According to r²SCANh, LiLa2AgO4 (space group P4/mmm) has a ΔHf of -2.61 eV/atom. According to r²SCAN+rVV10, BiPtK (space group #63) has a ΔHf of -0.34 eV/atom. At the r²SCAN level, Nb2Li6O7 (space group #2) shows a ΔHf of -2.44 eV/atom. At the r²SCAN+rVV10 level, SnZn13Bi2O8F24 (space group #10) shows a ΔHf of -2.28 eV/atom. According to r²SCAN, BeSrBaO3 (space group #14) has a ΔHf of -2.91 eV/atom. At the r²SCAN+rVV10 level, Sc3SbTe3 (space group #221) shows a ΔHf of -1.25 eV/atom. According to r²SCAN, Tl2La3 (space group #136) has a ΔHf of -0.44 eV/atom. At the r²SCAN level, Dy2O4 (space group #12) shows a ΔHf of -3.27 eV/atom. According to r²SCAN+rVV10, BaLaH2OCl (space group P4/nmm) has a ΔHf of -2.16 eV/atom. According to r²SCAN, Nb3Ti5N10 (space group #38) has a ΔHf of -1.51 eV/atom. According to HSEsol, ScCu2YTe4 (space group #10) has a ΔHf of -1.04 eV/atom. At the r²SCAN+U+rVV10 level, V2Y2Si3O12 (space group #15) shows a ΔHf of -3.13 eV/atom. At the HSE06 level, TaAcO4 (space group #36) shows a ΔHf of -3.36 eV/atom. At the HSE06 level, RaGeSi5N8 (space group #31) shows a ΔHf of -1.01 eV/atom. At the r²SCAN level, HfTiO4 (space group R3) shows a ΔHf of -3.43 eV/atom. In experiments on HfTiO4 (orthorhombic alpha-PbO2 type, disordered, Pbcn), the formation enthalpy is -2034 kJ/mol (powder, 298 K, oxide-melt solution calorimetry with tabulated oxide enthalpies). At the HSE06 level, Ag5CsTe3 (space group #136) shows a ΔHf of -0.41 eV/atom. At the r²SCAN+rVV10 level, BiScO4 (space group Cmmm) shows a ΔHf of -2.20 eV/atom. According to r²SCAN, ThSiC2 (space group #14) (no spin) has a ΔHf of -0.14 eV/atom. According to r²SCANh, TaTi7Mg31CuN32 (space group #1) has a ΔHf of -1.14 eV/atom. At the r²SCAN level, SnGaInZnN4 (space group #113) shows a ΔHf of -0.20 eV/atom. At the r²SCAN+rVV10 level, HfZnGa11As13 (space group P1) shows a ΔHf of -0.42 eV/atom. At the HSE06 level, NbGaSi (space group Fdd2) shows a ΔHf of -0.45 eV/atom. At the r²SCAN+rVV10 level, RuSi (space group Cmcm) shows a ΔHf of -0.51 eV/atom. In the lab, RuSi (phase not stated) shows a formation enthalpy of -67 kJ/mol (298 K). At the HSE06 level, Sn2TiO6 (space group #136) shows a ΔHf of -2.15 eV/atom.